Computed values

trigonal FeCo3Pd2 (P3m1, No. 156) by GGA-PBEsol -> cell volume per atom 12.2 Å3/atom
monoclinic Sc2MnAlC (C2/m, No. 12) by PET-OMat-S (machine-learned potential) -> cell volume per atom 15.4 Å3/atom
monoclinic Y2Cu2O5 (C2/m, No. 12) by PET-OMat-S (machine-learned potential) -> cell volume per atom 12.4 Å3/atom; vs experiment: Y2Cu2O5 (Pna21): volume 13.07 Å³/atom (diffraction)
cubic Ba2NiSbO6 (Fm-3m, No. 225) by TM -> cell volume per atom 12.9 Å3/atom
monoclinic Al5GaP4As2 (Cm, No. 8) by GGA-PBEsol -> cell volume per atom 21.2 Å3/atom
wolframite-type gallium orthoniobate by HSE -> cell volume per atom 10.6 Å3/atom; vs experiment: GaNbO4 (C2): volume 12.59 Å³/atom (diffraction)
LaLuO3 (R-3) by MACE-MPA-0 (machine-learned potential) -> cell volume per atom 15.5 Å3/atom
monoclinic Ir2Sb2SeS (P21, No. 4) by PET-OMAD-S (machine-learned potential) -> cell volume per atom 19.0 Å3/atom